Computed values

With N12, we obtain for the (010) surface of Mg2C3 in C2/m (11.6 Å film) a surface energy of 0.69 J/m². With r2SCAN+D3(BJ)-ATM, we obtain for an Ag atom occupying a Mg lattice site in Ba2H6Mg in Fm-3m (1 in 8) a net spin moment of the cell of 1 μB and a largest spin moment on one atom of 0.263 μB. Calculations on a (11-20) film of Cs2I3K (about 10 Å thick ({110} on the underlying cubic axes), with Na for the outermost Cs) with HSEsol yield an ionization energy of 6.10 eV. Calculations on a F atom occupying a N lattice site in NaCl-type MnN (1 in 16) with TM (remark: not the ground state) yield a density of states within about 0.4 eV of the Fermi level of 0.550 states/eV per atom, a spin polarisation near the Fermi level of 14.20 %, a net spin moment of the cell of 55.44 μB and a largest spin moment on one atom of 3.442 μB. Calculations on Co3CrTa2 in R-3m with mBEEF yield a density of states within about 0.4 eV of the Fermi level of 1.117 states/eV per atom. With SCAN+rVV10, we obtain for CdSe2TeZn2 in P3m1 a hole mass (harmonic mean over directions) of 0.223 m_e. Calculations on BiLi9Sb2(001) in Immm (6.9 Å film) with PBEsol yield an electron affinity of 3.58 eV. In the lab, La2O6TiZn (P21/c) shows a band gap of 3.9 eV (powder, diffuse reflectance). Calculations on double perovskite La2O6TiZn with PBEsol yield a theoretical widest gap near the Fermi level of 2.940 eV and a theoretical gap between filled and empty levels of 2.940 eV. Calculations on BiC2Sc4Zn in P-6m2 with PBEsol (remark: without LO-TO splitting) yield a highest zone-center phonon of 497 cm⁻¹. Calculations on a neutral native F interstitial in CF2Ti2 in P-3m1 (35-atom cell, from the pure elements) with SG4 (remark: doubtful: it includes the strain energy of another functional's geometry) yield a formation energy of -1.88 eV. With HSE06, we obtain for AlAu2BaGa(100) in P4/nmm (4.6 Å film) a density of states within about 0.2 eV of the Fermi level of 0.516 states/eV per atom. With HSE06, we obtain for a neutral native Ac interstitial in AcCuO6Te in P312 (27-atom cell) a largest spin moment on one atom of 0.753 μB. Calculations on HKSn(100) in Ama2 (7.0 Å film) with HSE06 yield an ionization energy of 2.86 eV. Calculations on C4NbSi2W in P3m1 with HISS yield a theoretical band gap of 0.00 eV. Calculations on AlNb2Ru3(110) in P4/mmm (8.7 Å film) with PET-OMat-S (machine-learned potential) yield a surface energy of 2.07 J/m². With PBEsol, we obtain for Hf2N5TiZr2(110) in I4mm (6.7 Å film) a density of states within about 0.2 eV of the Fermi level of 0.363 states/eV per atom. With LDA, we obtain for a neutral native Ca interstitial in Ca2CoPt3Si4 in P-4m2 (30-atom cell, from the pure elements) (remark: doubtful: it includes the strain energy of another functional's geometry) a formation energy of 1.72 eV. Calculations on the (010) surface of In3Al2NP4 in Cm (5.9 Å film) with r2SCAN+rVV10 yield a theoretical smallest direct gap of 1.244 eV. With HSE06, we obtain for a neutral Se-on-Pb antisite (site 1 of 4) in Pb8S4SeTe3 in P-1 (32-atom cell, from the pure elements) (remark: doubtful: it includes the strain energy of another functional's geometry) a formation energy of 2.11 eV. With r2SCAN+rVV10, we obtain for W substituting for Zr in ZrGeO4 in I41/a (1 in 4) (remark: doubtful: the run may have ended in a false, metastable or unconverged electronic or spin state) a net spin moment of the cell of 2 μB and a largest spin moment on one atom of 1.205 μB. With HSE12, we obtain for Sc substituting for Ba in Ba2LaRuO6 in R-3 (1 in 6) (remark: not the ground state; doubtful) a theoretical widest gap near the Fermi level of 1.078 eV. In experiments on undoped Sb2SeTe2 (R-3m), the band gap is 0.34 eV (296 K, optical transmission). With HSE06+D3(BJ), we obtain for a Bi atom occupying a Se lattice site in tetradymite-type Sb2SeTe2 in R-3m (1 in 7) a theoretical widest gap near the Fermi level of 0.308 eV and a theoretical gap between filled and empty levels of 0.000 eV. With PBEsol, we obtain for Co4CuSe8 in F-43m a formation energy of -0.34 eV per atom. With PBEsol, we obtain for Ge2Pt2Y in P4/nmm a bulk modulus of 144 GPa.